Computed values

Within r2SCAN0, rock-salt strontium monoxide (space group Fm-3m, No. 225) is found to have a bulk modulus of 98 GPa. In experiments on SrO (Fm-3m), the bulk modulus is 91.2 GPa.
K4Ge(P2S6)2 (space group C2/c) was studied in r2SCANh, where its a-axis lattice constant equals 12.318 angstrom, its lattice constant b equals 7.946 angstrom, its lattice parameter c equals 23.382 angstrom and its unit-cell angle β equals 100.59 degrees.
Within vdW-DF-cx, Heusler Co2TiAl (space group Fm-3m) is found to have a heat of formation of -0.63 eV atom⁻¹. In experiments on Co2TiAl (Fm-3m), the formation enthalpy is -220 kJ/mol (powder, 298 K, high-temperature direct synthesis calorimetry).
eta-TiNi3 (space group P63/mmc) was studied in r2SCAN+D4, where its heat of formation equals -0.46 eV atom⁻¹. Experiment gives TiNi3 (P63/mmc) a formation enthalpy of -140.3 kJ/mol.
SbO2 (space group Pna21) was studied in MS2, where its volume per atom equals 13.1 Å3/atom. In the lab, it shows a volume of 12.81 Å³/atom (diffraction).
Within vdW-DF2, CuCd(SeO3)2 (space group P21/c, No. 14) is found to have an a-axis lattice constant of 7.798 angstrom, a lattice constant b of 10.841 angstrom, a lattice parameter c of 7.449 angstrom and a unit-cell angle β of 94.11 degrees.
Within PBE0, disodium ditungstate (Na2W2O7) (space group Cmce, No. 64) is found to have a static dielectric constant of 8.7. When it is measured, the static permittivity is 8.1 (ceramic, microwave frequency).
Within G0W0 from PBE, defect chalcopyrite cadmium gallium sulfide (at the r²SCAN equilibrium geometry) is found to have a calculated smallest direct band-gap energy E_g,dir of 3.43 eV. In the lab, it shows a smallest direct gap of 3.25 eV (thiogallate, 300 K, forbidden transition, optical).